BaMoF6 (10-1) (#2), outermost layer F, subsurface F, F and BaMo, from the bulk band edges; HSE06; ionization energy: 7.10 eV
AgCuGa2O4 (10-10) (#187), outermost layer AgO2, subsurface 2 Ga, from the bulk band edges; r2SCAN; ionization energy: 4.97 eV
Cu2Al2Te3S (C2), (001) surface, ending in Te over Al, from the bulk band edges; r²SCAN+rVV10; ionization energy: 5.17 eV
Ca5CoO6 (111) (#12), outermost layer Ca2O2, subsurface CaCoO2, from the bulk band edges; HSE06; ionization energy: 4.50 eV
CsNbB2O6 (110) (#31), outermost layer B, subsurface 2 O, from the bulk band edges; HSE06; ionization energy: 7.16 eV
BeCdSn2As4 (121) (#82), outermost layer half a layer of As, subsurface Sn, from the bulk band edges; r²SCAN+rVV10; ionization energy: 4.77 eV
Ba2CaWN4 (101) (#70), outermost layer Ba, subsurface Ca, from the bulk band edges; r2SCAN; ionization energy: 2.07 eV
ordered BaTe0.25Se0.5S0.25 (001) (#74), outermost layer Ba2TeSe, subsurface Ba2SeS, from the bulk band edges; HSE06; ionization energy: 5.11 eV
low-temperature monoclinic barium bismuthate (001) (#14), outermost layer 2 O, subsurface 2 Bi, from the bulk band edges; HSE06; ionization energy: 4.69 eV
MgZn7O8 (Cm), (010) surface, ending in MgZn3O4 over Zn4O4, from the bulk band edges; HSE06; ionization energy: 6.74 eV
strontium titanate (100) (#99), outermost layer TiO2, subsurface SrO, from the bulk band edges; r2SCAN; ionization energy: 6.43 eV; vs measured: SrTiO3 (cubic perovskite, Pm-3m): ionisation energy 7.5 eV ((001) face, photoelectron spectroscopy)
ZnBeS2 (Pna21), (110) surface, ending in ZnS over ZnS, from the bulk band edges; HSE06; ionization energy: 6.73 eV
RbNaS (100) (#129), outermost layer half a layer of RbNaS, subsurface RbNaS, from the bulk band edges; HSE06; ionization energy: 4.30 eV
ordered In0.5Al0.5As (01-18) (#160), outermost layer As, subsurface InAlAs, from the bulk band edges; r²SCAN+rVV10; ionization energy: 5.19 eV
ordered W0.5Mo0.5Se2 (0001) (#187), outermost layer Se, subsurface Mo, from the bulk band edges; r²SCAN+rVV10; ionization energy: 5.13 eV
thenardite (Na2SO4) (Fddd), (001) surface, ending in 2 O over Na2S, from the bulk band edges; HSE06; ionization energy: 8.29 eV
Ca3Mn2O6 (001) (#139), outermost layer Ca, subsurface O, from the bulk band edges; r²SCAN+U; ionization energy: 3.37 eV
Sr2NbN3 (C2/c), (001) surface, ending in N over Sr, from the bulk band edges; HSE06; ionization energy: 4.83 eV
PbSe2 (C2/m), (10-1) surface, ending in Se over Se and Pb, from the bulk band edges; HSE06; ionization energy: 5.58 eV
titanium(IV) carbonate (010) (#14), outermost layer 2 O, subsurface C, from the bulk band edges; r2SCAN; ionization energy: 8.71 eV
AgInTeSe (110) (#24), outermost layer AgInTe2, subsurface AgInSe2, from the bulk band edges; HSE06; ionization energy: 5.69 eV
BaMnP2O7 (P-1), (010) surface, ending in 2 O over Mn, from the bulk band edges; r²SCAN+U; ionization energy: 6.11 eV
MgBe2N2 (0001) (#164), outermost layer Be, subsurface N, from the bulk band edges; HSE06; ionization energy: 5.04 eV
MgCN2 (R-3m), (10-14) surface, ending in N over MgC, from the bulk band edges; HSE06; ionization energy: 6.80 eV